Simulation summary

Sn2PtSe3S3 (space group P1); OFR2 (remark: doubtful: it includes the strain energy of another functional's geometry); mixing energy relative to Sn2PtSe6 and Sn2PtS6 in the P-31m structure: 3.240 meV atom⁻¹
SrAuSn (space group P63/mmc); PBEsol (remark: doubtful: it relaxed to a cell whose proportions differ from the given one's by over 8%); average volume per atom: 26.4 Å^3/atom; vs lab value: SrAuSn (Pnma): volume = 25.91 Å³/atom (diffraction)
SmIr2Ge2 (space group I4/mmm); PBEsol (remark: without LO-TO splitting); highest-frequency Γ mode without LO–TO splitting: 275 cm⁻¹
HfTi2GeC4 (space group P3m1); TASK; directionally averaged hole effective mass (harmonic mean): 2.343 m_0